WPd3 (I4/mmm), at 5 GPa; MN15-L; density of states within about 0.2 eV of the Fermi level 0.627 states/eV per atom; mean Fermi velocity 4.202 10⁵ m/s
Na2CdCl4 (Cmmm, No. 65), on the lattice of Na2CdBr4; r2SCAN; lowest optical phonon at the zone centre (negative if imaginary) 58.21 cm⁻¹; mean electronic relative permittivity 2.411; long-wavelength refractive index (mean over directions) 1.553
ordered In0.5Ga0.5P (P3m1, No. 156), at 1 GPa; GFN1-xTB (tight binding); volume 23.8 Å³/atom
Ca2LuWO6 (C2/m, No. 12); PET-OMAD-S (machine-learned potential); bulk modulus 142 GPa
rhombohedral KNbO3; r2SCAN; volume 13.0 Å³/atom [observed: KNbO3 (P4mm): volume 12.98 Å³/atom (diffraction)]
Ti3Ir2Pd (P4/mmm); r2SCAN; calculated band gap 0.00 eV
LaTeSe2O (P4/nmm, No. 129); HSE06; density of states within about 0.2 eV of the Fermi level 0.126 states/eV per atom
Hf3Ru2Ir (P4/mmm); PBEsol; bulk modulus 215 GPa
ordered AlI0.5Br0.5 (C2/m, No. 12); PET-OMat-S+D3(BJ) (machine-learned potential); volume 35.6 Å³/atom
Ag2BiGaTe4 (I-4, No. 82); r2SCAN+D3(BJ); calculated smallest direct gap 1.321 eV
Hf2GeC (P4/mmm, No. 123); PBEsol; density of states within about 0.4 eV of the Fermi level 0.190 states/eV per atom; shear modulus (Hill average) 103.0 GPa; Young's modulus (Hill average) 256.8 GPa; highest zone-centre vibration of the computed cell 346.1 cm⁻¹; Poisson's ratio (Hill average) 0.247; longitudinal speed of sound in a polycrystal 5.141 km/s
AuIrO2 (P63/mmc, No. 194); r2SCAN (remark: without LO-TO splitting); highest zone-center phonon 646 cm-1
double perovskite Sr2AlTaO6 (Fm-3m, No. 225); AM05; calculated band gap 3.60 eV
BaCaBiPO6 (R3, No. 146); HSE06; formation energy -2.16 eV/atom
Hg2Mg2STe2Se (Amm2, No. 38); HSE06; calculated smallest direct gap 1.197 eV; hole mass (harmonic mean over directions) 0.270 m_e
MnAl (Pm-3m, No. 221), +1.6% biaxial strain in the (110) plane; r2SCAN; density of states within about 0.2 eV of the Fermi level 0.505 states/eV per atom; mean Fermi velocity 5.490 10⁵ m/s; spin polarisation near the Fermi level -45.22 %; largest spin moment on one atom 3.466 μB; energy relative to the unstrained cell 5.802 meV/atom; mean in-plane stress, positive in tension 4.092 GPa [observed: unstrained MnAl (τ, P4/mmm): ordered moment 1.94 μB (for Mn)]
In4SnSb (P4/mmm, No. 123); r2SCAN+SOC; calculated band gap 0.00 eV
TiZr3SSe7 (P3m1, No. 156), +1% biaxial strain in the (0001) plane; LDA; density of states within about 0.4 eV of the Fermi level 0.261 states/eV per atom; energy relative to the unstrained cell 1.831 meV/atom; mean in-plane stress, positive in tension 1.329 GPa
Pd3B (P6322, No. 182); PBEsol; resistivity at 300 K 9.9 μΩ cm [observed: Pd3B (Pnma): resistivity 10 μΩ cm (293 K)]
Au2CuAl (P4/mmm, No. 123); PET-OMAD-S (machine-learned potential); shear modulus (Hill average) 27.68 GPa; Young's modulus (Hill average) 77.94 GPa; elastic constant C11 197.4 GPa; elastic constant C12 91.49 GPa; elastic constant C13 136.0 GPa; elastic constant C33 148.2 GPa
CoCuIn2 (Imm2, No. 44); PBEsol; bulk modulus 94 GPa
Sr2TaNbO7 (Cm, No. 8), -4.5% biaxial strain in the (001) plane, other dimensions held; HSE06; calculated smallest direct gap 5.955 eV
CaPd2PGe (I4mm, No. 107); MACE-MPA-0 (machine-learned potential); elastic constant C44 34.16 GPa; Poisson's ratio (Hill average) 0.348; longitudinal speed of sound in a polycrystal 4.418 km/s; transverse speed of sound in a polycrystal 2.131 km/s; elastic Debye temperature 272.0 K
β-Ga2O3 (C2/m), +3% biaxial strain in the (010) plane; r2SCAN; energy relative to the unstrained cell 21.39 meV/atom; mean in-plane stress, positive in tension 10.50 GPa